At the r²SCAN level, Fe$_{3}$Co$_{5}$B$_{2}$ in P4/mbm shows a net magnetic moment μ of 1.52 μ_B/atom.
According to r2SCAN+U, MnO2 in I4/m has an atomic volume of 11.3 Å³/atom. As measured, it has a volume of 11.43 Å³/atom (diffraction).
At the r2SCAN+U level, Cr$_{7}$O$_{12}$ in P$\bar{1}$ shows a largest atomic magnetic moment of 2.23 μB, a magnetic polarization J of 1.10 T, a Fermi-level spin polarization magnitude of 100 % and a ferromagnetic stabilization energy relative to the lowest competing magnetic order of 21 meV per magnetic atom.
According to r2SCAN+U, LiVO(PO$_{4}$) in Cmme has a computed lowest direct bandgap of 2.33 eV.
According to r2SCAN+U, Ni$_{3}$MnO$_{4}$ in I4/mmm has a net magnetic moment μ of 0.00 μ_B/atom.
According to r²SCAN, MgRuSi in P$\bar{6}$2m has an E$_{f}$ of -0.45 eV atom⁻¹.
According to HSE, Tl$_{2}$Ag$_{2}$ZrSe$_{4}$ in C2/m has a computed lowest direct bandgap of 1.01 eV.
At the spin-polarised G0W0@r2SCAN (with PBEsol+U's spin-orbit coupling added) level, CsFeO$_{2}$ in I$\bar{4}$2d (start: r²SCAN) shows a G0W0 quasiparticle band gap including spin-orbit coupling (r2SCAN starting point) of 4.20 eV, a conduction band edge spin splitting (r2SCAN+G0W0 with SOC) of 0.00 eV and a position of the lowest empty d state relative to the CBM from r²SCAN-based G₀W₀ with spin-orbit coupling of 0.00 eV.
At the r²SCAN level, Sr$_{2}$HgS$_{3}$ in Cmcm shows an atomic volume of 27.6 Å³/atom.
According to GGA-PBE, LaIr$_{5}$ in P6/mmm has a net magnetic moment μ of 0.00 μ_B/atom.
According to r2SCAN+rVV10, RbFeBeAs2 in P42/mmc has a net magnetic moment μ of 0.00 μ_B/atom.
At the r²SCAN level, Lu$_{3}$MgH$_{4}$ in P4/mmm shows a net magnetic moment μ of 0.00 μ_B/atom.
At the HSEsol level, Fr$_{2}$KSbCl$_{6}$ in Fm$\bar{3}$m shows an atomic volume of 34.8 Å³/atom.
At the r2SCAN+rVV10 level, LuOBr in P4/nmm shows a G-modulus of 30 GPa and an E of 73 GPa.
At the GGA-PBE level, SmCo3B2 in P6/mmm (no spin) shows a mass density of 8.67 g/cm³ and a D(E$_{F}$) of 0.55 per eV per atom.
According to r²SCAN, Ir2HfSi in P63/mmc has an atomic volume of 15.9 Å³/atom.
At the PBE0 level, RbGa$_{3}$S$_{5}$ in I2$_{1}$2$_{1}$2$_{1}$ shows an E$_{g}$ (PBE0) of 3.84 eV.
At the r²SCAN level, NaScS$_{2}$ in R$\bar{3}$m shows a net magnetic moment μ of 0.00 μ_B/atom.
At the r²SCAN level, NaGd(CN2)2 in R-3m shows a mass density of 3.66 g/cm³, a decomposition energy (negative if stable) of 52 meV atom⁻¹ and an atomisation energy per atom of 5.68 eV atom⁻¹.
At the HSEsol level, CuBS$_{2}$ in Pna2$_{1}$ shows an atomic volume of 13.9 Å³/atom.
At the r²SCAN level, KSnF$_{5}$ in P4/mmm shows a net magnetic moment μ of 0.00 μ_B/atom.
At the r²SCAN level, Mo6Cr2CN in Fm-3m shows a mass density of 8.47 g/cm³, a decomposition energy (negative if stable) of 336 meV atom⁻¹, an atomisation energy per atom of 5.19 eV atom⁻¹ and a D(E$_{F}$) of 0.55 per eV per atom.
According to r²SCAN, La$_{2}$PtSi$_{2}$ in C2/m has an E$_{f}$ of -1.06 eV atom⁻¹.
According to r²SCAN, RbCrVF$_{6}$ in Imma has a net magnetic moment μ of 0.67 μ_B/atom.
At the GGA-PBE level, V2Fe4BeSi in P4/mmm shows a net magnetic moment μ of 0.00 μ_B/atom.
According to r2SCAN+D4, HgSi2F6 in P21/c has an atomic volume of 16.2 Å³/atom.
At the r²SCAN level, FeCoB in Ima2 shows a computed bandgap energy of 0.00 eV.
At the r2SCAN+U level, Cs$_{6}$FeMo$_{2}$O$_{10}$ in P$\bar{1}$ shows an atomic volume of 25.3 Å³/atom.
According to r2SCAN+rVV10, AgAuBr$_{3}$Cl in C2 has a net magnetic moment μ of 0.00 μ_B/atom.
According to r2SCAN+rVV10, SrEu(CO$_{3}$)$_{2}$ in R$\bar{3}$ has an E$_{f}$ of -2.41 eV atom⁻¹.
At the HSE level, B2Se3 in Pnma shows a computed bandgap energy of 2.64 eV.
At the r²SCAN level, MnRuH3 in R-3c shows an atomic volume of 7.9 Å³/atom.